According to DFT-PBE, hcp Pd (+2% biaxial strain in the (10-10) plane) has a V/N of 15.7 Å3/atom. Experiment gives unstrained Pd (Fm-3m) a volume of 14.75 Å³/atom (diffraction).
According to DFT-PBE, Pb2Zn2TeSe3 (space group Fmm2) has a V/N of 32.6 Å3/atom.